Q: What does SCAN give for BSb (F-43m)?
A: The atomic volume is 18.1 Å³ per atom.

Q: What does revTPSS give for Heusler Ni2TaAl?
A: The atomic volume is 12.9 Å³ per atom.

Q: What does SCAN give for β-NbPt3?
A: The atomic volume is 15.3 Å³ per atom.
As measured, it has a volume of 15.35 Å³/atom (diffraction).

Task: estimate the AM05 result for TlCuSe2 (I-42d).
Answer: atomic volume 25.4 Å³ per atom
When it is measured, the volume is 24.81 Å³/atom (diffraction).

Task: estimate the r2SCANh result for B3 N1 O10 Pb3 (Pnma).
Answer: atomic volume 13.5 Å³ per atom
When it is measured, the volume is 13.46 Å³/atom (293 K, diffraction).

Q: What does B3LYP give for wolframite-type MnMoO4 (P2/c)?
A: The atomic volume is 11.8 Å³ per atom.
When MnMoO4 (C2/m) is measured, the volume is 14.23 Å³/atom (diffraction).

Task: estimate the BEEF-vdW result for Al3 Li1 N4 Sr1 (P-1).
Answer: atomic volume 11.8 Å³ per atom

Task: estimate the PBE0 result for Gd1 Ir2 (Fd-3m).
Answer: atomic volume 17.9 Å³ per atom
Experiment gives it a volume of 17.93 Å³/atom (diffraction).

Task: estimate the r²SCAN result for C15 HoRh2.
Answer: atomic volume 17.3 Å³ per atom
Experimentally, it has a volume of 17.06 Å³/atom (diffraction).

Task: estimate the r2SCAN+rVV10 result for NASICON-type RbTi2(PO4)3.
Answer: atomic volume 13.1 Å³ per atom
In the lab, RbTi2(PO4)3 (R-3c) shows a volume of 12.97 Å³/atom (295 K, diffraction).

Task: estimate the HSE result for orthorhombic CaCl2 (Pnnm).
Answer: atomic volume 28.7 Å³ per atom
Experiment gives it a volume of 28.09 Å³/atom (diffraction).

Q: What does optB86b-vdW give for rhombohedral S?
A: The atomic volume is 22.8 Å³ per atom.
As measured, it has a volume of 24.10 Å³/atom (diffraction).

Task: estimate the r2SCAN+D4 result for Ag2 Ge1 S3 (Cmc21).
Answer: atomic volume 22.0 Å³ per atom
Experiment gives Ag2 Ge1 S3 (Cmc21) a volume of 22.06 Å³/atom (diffraction).

Task: estimate the r²SCAN result for Mo.
Answer: atomic volume 15.6 Å³ per atom
When Mo (Im-3m) is measured, the volume is 15.59 Å³/atom (diffraction).

Task: estimate the r²SCAN result for rock-salt HoN.
Answer: atomic volume 14.3 Å³ per atom
Measurements on it find a volume of 14.47 Å³/atom (diffraction).

Task: estimate the B3LYP result for Heusler Co2MnSi (Fm-3m).
Answer: atomic volume 11.3 Å³ per atom
In the lab, it shows a volume of 11.09 Å³/atom (diffraction).

Q: What does B3LYP give for SrC2-I?
A: The atomic volume is 19.7 Å³ per atom.
Experiment gives it a volume of 19.09 Å³/atom (diffraction).

Q: What does vdW-DF2 give for H-phase Ti2CS?
A: The atomic volume is 13.4 Å³ per atom.
When it is measured, the volume is 12.49 Å³/atom (diffraction).

Q: What does GGA-PBE give for L12 TiRh3?
A: The atomic volume is 14.2 Å³ per atom.
Measurements on TiRh3 (Pm-3m) find a volume of 13.96 Å³/atom (diffraction).

Q: What does SCAN give for lacunar spinel GaNb4S8?
A: The atomic volume is 19.4 Å³ per atom.
Measurements on GaNb4S8 (F-43m) find a volume of 19.15 Å³/atom (50 K, diffraction).

Q: What does revPBE+D3 give for delafossite CuFeO2?
A: The atomic volume is 11.4 Å³ per atom.
In the lab, it shows a volume of 11.41 Å³/atom (diffraction).

Task: estimate the optB86b-vdW result for Bi2 Ge3 O9 (P63/m).
Answer: atomic volume 15.0 Å³ per atom
As measured, Bi2 Ge3 O9 (P63/m) has a volume of 14.86 Å³/atom (diffraction).

Task: estimate the BLYP result for B6 La1 (Pm-3m).
Answer: atomic volume 10.5 Å³ per atom
As measured, it has a volume of 10.26 Å³/atom (diffraction).

Task: estimate the revPBE result for Br1 Cd1 Hg1 S1 (Cmmm).
Answer: atomic volume 54.5 Å³ per atom

Task: estimate the revPBE+D3 result for B3 K1 O5 (P21/c).
Answer: atomic volume 12.3 Å³ per atom

Q: What does SCAN give for S3 Zr1 (P21/m)?
A: The atomic volume is 21.6 Å³ per atom.

Q: What does r2SCANh give for Ca1 O5 Si1 Ti1 (C2/c)?
A: The atomic volume is 11.4 Å³ per atom.
Experiment gives it a volume of 11.45 Å³/atom (diffraction).

Q: What does r2SCANh give for hexagonal ReB2 (P63/mmc)?
A: The atomic volume is 9.0 Å³ per atom.
As measured, it has a volume of 9.08 Å³/atom (diffraction).

Task: estimate the r²SCAN result for Lu5 Sn3 (P63/mcm).
Answer: atomic volume 26.3 Å³ per atom

Q: What does r2SCANh give for Ir1 S2 (Pnma)?
A: The atomic volume is 16.6 Å³ per atom.
Measurements on it find a volume of 16.54 Å³/atom (diffraction).

Task: estimate the MS2 result for Pb1 Pt1 (P63/mmc).
Answer: atomic volume 21.7 Å³ per atom
Measurements on it find a volume of 21.49 Å³/atom (diffraction).

Task: estimate the rev-vdW-DF2 result for alpha-TeO2.
Answer: atomic volume 14.8 Å³ per atom
In experiments on TeO2 (P41212), the volume is 14.70 Å³/atom (diffraction).